DFT results

CrMoN2 (Pmm2, No. 25)
functional: PBE
average volume per atom: 9.2 Å^3/atom

LuAuSn (P63mc, No. 186)
functional: PBEsol
density ρ: 12.34 g/cm^3
mean nearest-neighbour distance: 2.808 Å
cell length a: 4.588 Å
c: 7.241 Å
Lu-site bond length averaged over the 14 nearest neighbours: 3.286 Å

TlAsF6 (thallium(I) hexafluoroarsenate) (R-3, No. 148)
functional: r2SCAN
average volume per atom: 15.2 Å^3/atom

Ca2Ir2O5 (Pbam, No. 55)
functional: PBEsol
bulk modulus B: 180 GPa

Li5Cl4Br (Immm, No. 71), at 5 GPa
functional: PBEsol
average volume per atom: 15.1 Å^3/atom

LuYNi2In (Amm2, No. 38)
functional: PBE
DOS within ~0.2 eV of EF: 0.554 states/eV per atom

rocksalt iron monoxide, +1.6% biaxial strain in the (111) plane
functional: PBEsol
DOS within ~0.2 eV of EF: 0.612 states/eV per atom
⟨vF⟩: 3.114 10⁵ m/s
spin polarization around the Fermi energy: -99.49 %
largest atomic spin magnetic moment: 3.543 μB
strain energy per atom: 2.866 meV/atom
mean in-plane normal stress in the tension-positive convention: 2.931 GPa
measured: FeO (Fm-3m): ordered moment = 4.03 μB (for Fe, for the composition Fe₀.₉₉O, at 8 K, by neutron diffraction, on a powder)

ScBi2FeO6 (R3, No. 146), +2.25% biaxial strain in the (0001) plane, other dimensions held
functional: PBEsol
remark: not the ground state
mean nearest-neighbour distance: 2.063 Å
shortest bond length from O to its first coordination sphere: 1.966 Å
d_max from O to its first coordination shell: 2.598 Å

ScInAlN3 (P3m1, No. 156), +2% biaxial strain in the (0001) plane
functional: PBEsol
strain energy per atom: 12.30 meV/atom
mean in-plane normal stress in the tension-positive convention: 9.113 GPa

4H-SiC (P63mc), +2.25% biaxial strain in the (0001) plane
functional: non-SCC DFTB (tight binding)
average volume per atom: 11.0 Å^3/atom
measured: unstrained SiC (R3m): volume = 10.36 Å³/atom (diffraction)

LaNi2BiSi (I4mm, No. 107)
functional: PBE
average volume per atom: 19.6 Å^3/atom

Li3Fe3PdO8 (R-3m, No. 166), -0.8% biaxial strain in the (0001) plane
functional: MACE-MPA-0 (machine-learned potential)
average volume per atom: 10.4 Å^3/atom

alpha-trisilicon tetranitride
functional: PBE
cell length a: 7.834 Å
c: 5.678 Å
density ρ: 3.087 g/cm^3
mean nearest-neighbour distance: 1.745 Å
minimum nearest-neighbour distance for Si: 1.739 Å
measured: a = 7.74, c = 5.61 Å (nierite (α), electron diffraction), density = 3.2 g/cm³ (α, 300 K)

SrHfNi4Si4 (C2/m, No. 12), -3% biaxial strain in the (010) plane
functional: PBEsol
cell length a: 9.949 Å
lattice constant b: 3.990 Å
c: 7.584 Å
density ρ: 7.301 g/cm^3
mean nearest-neighbour distance: 2.350 Å
shortest bond length from Hf to its first coordination sphere: 2.877 Å

AlVAs2I2 (Cm)
functional: PBE+D3(BJ)
DOS within ~0.2 eV of EF: 0.297 states/eV per atom
spin polarization around the Fermi energy: 18.93 %
largest atomic spin magnetic moment: 0.802 μB

Co3PtTe4 (P2/m, No. 10)
functional: MACE-MPA-0 (machine-learned potential)
average volume per atom: 19.1 Å^3/atom

simple cubic elemental antimony
functional: AM05
average volume per atom: 29.0 Å^3/atom
measured: volume = 31.55 Å³/atom (diffraction)

FeCoB2 (P21/m, No. 11)
functional: PBE
cell length a: 3.960 Å
lattice constant b: 3.009 Å
c: 5.273 Å
density ρ: 7.211 g/cm^3
mean nearest-neighbour distance: 1.959 Å
conventional unit cell angle β: 90.72 °

CaRh2O4 (Fd-3m, No. 227), +4.5% uniaxial strain along [111], other dimensions held
functional: PBE
remark: doubtful
strain energy per atom: 17.70 meV/atom

CoCuSn8 (C222, No. 21)
functional: PBEsol
average volume per atom: 22.5 Å^3/atom

Cd2SeTe (F-43m, No. 216)
functional: PBEsol
relative energy E_rel (reference: R3m ordering): 0.102 meV/atom

Co3NiAl4 (Im-3m, No. 229)
functional: PET-OMat-S (machine-learned potential)
enthalpy of formation: -0.61 eV/atom

GdRu4B4 (P42/n, No. 86)
functional: PBE+U
enthalpy of formation: -0.46 eV/atom

BaSr2Ti3O9 (P-3m1)
functional: PBE
enthalpy of formation: -3.13 eV/atom